Computed values

compound; space group; theory; result; experimental value
tetragonal Ta2Te; P4/nmm; r2SCAN+rVV10; "exfoliation energy per unit area 32.8 meV Å⁻²; E_exf (no vdW term) 9.45 meV Å⁻²"; -
eta2-CuAl; C2/m; r2SCAN+rVV10; "elastic shear modulus 81 GPa; elastic modulus 200 GPa"; Young's modulus = 155 GPa